Computed values

monoclinic LaHTeS [Pm] / HSE / bulk modulus: 28 GPa
cubic YSeCl [F-43m] / SevenNet-0+D3(BJ) (machine-learned potential) / bulk modulus: 76 GPa
monoclinic Hf₂TaVS₄Se₄ [C2/m] / DFT-LDA / magnetic moment: 0.14 μB per atom
monoclinic Bi₂OS₂ [C2/m] / HSE06+D3(BJ) / lowest optical phonon at the zone centre (negative if imaginary): 37.17 cm⁻¹
tetragonal Cs₂SeCl₄Br₂ [I4/mmm], under biaxial strain of +1.5% in the (001) plane / GGA-PBEsol (remark: without LO-TO splitting) / highest zone-center phonon: 261 cm⁻¹
orthorhombic InGa₂AlP₄ [Pmm2] / GW (G₀W₀@PBEsol) / theoretical smallest direct gap: 2.172 eV
rhombohedral Ti₂NbW₃N₆ [R3] / GGA-PBEsol / phonon-limited resistivity at 300 K: 18.7 μΩ cm
monoclinic La₄PAsSb₂ [P2/m], uniaxial strain ∥ [001]: +1%, transverse dimensions constant / r²SCAN (remark: without LO-TO splitting) / highest zone-center phonon: 203 cm⁻¹
rhombohedral SrAsH [R3m], fixed SrPH cell / rMGGAC / theoretical band gap: 1.11 eV
tetragonal Cr₃WSb₈ [P422] / PBEsol+SOC (remark: doubtful: it includes the strain energy of another functional's geometry) / energy of mixing from CrSb2 and WSb2 in the I4/mcm structure: -10.87 meV/atom
hexagonal ZrC₂ [P6/mmm] / DFT-LDA / formation energy: 0.67 eV per atom
monoclinic GeO₂ [Cc] / DFT-LDA / theoretical band gap: 3.51 eV; vs measured: GeO2 (rutile, P42/mnm): band gap = 4.68 eV (10 K, optical absorption)